MnCoBi3 in Cmmm, +3.6% shear strain between [001] and [010]
functional: DFT-PBEsol
net spin moment: 0.8 μB per atom

LiFeHfTiO6 in R3
functional: hybrid DFT (HSE06)
net spin moment: 0.5 μB per atom

Fe4Co2PdNi in P4mm
functional: LDA (VWN)
net spin moment: 1.9 μB per atom

Sr4CrFeO6 in C2/m, +0.8% uniaxial strain along [001]
functional: hybrid DFT (HSE06)
net spin moment: 0.0 μB per atom

UPt₂Sn in P6₃/mmc, ε_biax = +1.6% in the (0001) plane
functional: hybrid DFT (HSE06)
net spin moment: 0.5 μB per atom

Ba₂MnP₂O₈ in C2/m, ε_biax = -0.8% in the (001) plane
functional: HISS
net spin moment: 0.4 μB per atom

Heusler FeCo₂Ge
functional: WC
net spin moment: 1.4 μB per atom
lab value: saturation moment per atom = 1.39 μB (at 4.2 or 5 K)

PtCoCu₆ in P4/mmm
functional: DFT (r2SCAN)
net spin moment: 0.2 μB per atom

Sr₃NiN₂O in P4/mmm, using the Ba₃NiN₂O cell parameters
functional: DFT (LDA)
net spin moment: 0.2 μB per atom

Cu₂CoCl₄ in I-42m
functional: PBEsol+SOC
net spin moment: 0.4 μB per atom

CeSeF in P4/nmm
functional: vdW-DF2
net spin moment: 0.3 μB per atom

CrRh₂Pb in I4/mmm, +2% (001) biaxial strain, out-of-plane dimension fixed
functional: DFT-PBEsol
net spin moment: 0.0 μB per atom

Ca₂CoOsO₆ in I4/m
functional: DFT-PBEsol
net spin moment: 0.4 μB per atom
lab value: Ca2CoOsO6 (P21/c): saturation moment per atom = 0.177 μB (powder, 5 K, SQUID hysteresis loop to 5 T)

uranium diarsenide (UAs₂) in Pnma, ε_biax = +3.6% in the (100) plane
functional: DFT-PBEsol
net spin moment: 0.7 μB per atom

Ti₂CuAl₃ in P6₃/mmc
functional: DFT-PBEsol
net spin moment: 0.1 μB per atom

Ru₃Co₄Ga in P4/mmm, using the Fe₃Co₄Ga cell parameters
functional: WC
net spin moment: 0.9 μB per atom